DFT results

Task: estimate the rVV10 result for ordered W₀.₇₅Mo₀.₂₅Se₂ (space group P6̄m2, #187).
Answer: computed smallest direct gap 1.143 eV

Q: What does EAM (force field) give for PdCo₅Fe₄ (space group Cmmm, #65)?
A: The volume is 11.7 Å³ per atom.

Q: What does SevenNet-l3i5 (machine-learned potential) give for TiSr₂Si₂O₈ (space group P4bm, #100)?
A: The formation energy is -3.00 eV per atom.

Q: What does PBEsol give for HgPbS₂ (space group P3m1, #156)?
A: The electron effective mass is 0.20 electron masses.

Q: What does MACE-MPA-0 (machine-learned potential) give for Ge₂COS (space group Cc, #9) (-1.5% biaxial strain in the (001) plane)?
A: The volume is 17.3 Å³ per atom.

Task: estimate the r2SCAN result for Ti₃Zr₃Hf₂Si₈ (space group Pmm2, #25) (at 3 GPa).
Answer: longest distance from Hf to its first shell of neighbours 3.279 Å and change in volume -2.461 %

Q: What does TPSS give for La4Si3O12 (space group R-3) (remark: doubtful: it includes the strain energy of another functional's geometry)?
A: The formation energy is -3.18 eV per atom.

Task: estimate the PBEsol result for SnPbSSe (space group Pmm2, #25) (-1.5% uniaxial strain along [001]).
Answer: longest distance from Se to its first shell of neighbours 3.001 Å and mean transverse strain 0.442 %

Q: What does LAK give for a 2D slab of WS₂?
A: The computed band gap is 1.84 eV.

Q: What does optB88-vdW give for HfWS₃Se (space group P3m1, #156)?
A: The computed band gap is 0.00 eV.

Q: What does r2SCAN give for RbNiCl3 (space group P63/mmc) (-0.75% biaxial strain in the (0001) plane)?
A: The lowest optical phonon at the zone centre (negative if imaginary) is 43.98 cm⁻¹.

Q: What does AM05 give for Al₃As₂Sb (space group I4̄m2, #119)?
A: The bulk modulus is 63 GPa.

Q: What does MS2 give for rock-salt ThN (space group Fm-3m)?
A: The volume is 16.9 Å³ per atom.
When it is measured, the volume is 17.07 Å³/atom (diffraction).

Q: What does PBEsol give for Mo₄NbTaP₆ (space group Cm, #8) (-1.5% biaxial strain in the (100) plane)?
A: The energy relative to the unstrained cell is 8.860 meV/atom and the mean in-plane stress, positive in tension is -6.613 GPa.

Task: estimate the vdW-DF-C09 result for TiVGe₂ (space group Cmmm, #65).
Answer: density of states within about 0.2 eV of the Fermi level 0.683 states/eV per atom and mean Fermi velocity 3.132 10⁵ m/s

Q: What does PBEsol give for η-Cu2In (space group P63/mmc) (at 6 GPa)?
A: The density of states within about 0.2 eV of the Fermi level is 0.181 states/eV per atom.

Task: estimate the rSCAN result for BaSrZr2O6 (space group R3m).
Answer: electron effective mass 0.53 electron masses

Task: estimate the PBEsol result for YSi₂TaO₈ (space group I4̄m2, #119) (remark: without LO-TO splitting).
Answer: highest zone-center phonon 1050 cm⁻¹

Q: What does PBEsol give for HT-clinoenstatite MgSiO₃ (+1% uniaxial strain along [010])?
A: The lattice constant a is 10.05 Å, the lattice constant b is 8.816 Å, the lattice constant c is 5.308 Å, the density is 3.066 g/cm³, the mean distance to the nearest neighbour is 1.704 Å and the shortest distance from Mg to its first shell of neighbours is 2.015 Å.
Measurements on unstrained MgSiO3 (enstatite, Pbca) find a density of 3190 kg/m³.

Task: estimate the GW (G0W0 from PBE) result for cubic BaSnO3 (space group Pm-3m) (started as Pm-3m).
Answer: computed band gap 2.10 eV
In experiments on it, the band gap is 3.1 eV (perovskite).

Task: estimate the PBE result for a 2D slab of GeSe (on the lattice of GeS) (remark: doubtful: it relaxed to a cell whose proportions differ from the given one's by over 8%).
Answer: ionization energy 4.12 eV

Q: What does PBEsol give for GaLaSrO₄ (space group I4mm, #107) (+2% uniaxial strain along [110]) (remark: without LO-TO splitting)?
A: The highest zone-center phonon is 631 cm⁻¹.
In the lab, unstrained GaLaSrO4 (alloy, I4/mmm) shows a highest zone-centre phonon of 663.2 cm⁻¹ (300 K, infrared reflectance fit).

Task: estimate the MACE-MPA-0 (machine-learned potential) result for CuCo₇ (space group C2/m, #12) (-0.5% uniaxial strain along [001]).
Answer: volume 11.0 Å³ per atom

Q: What does HSE06@PBE give for Bi₃SbSeTe₅ (space group Cm, #8) (-1% biaxial strain in the (100) plane)?
A: The computed band gap is 0.45 eV.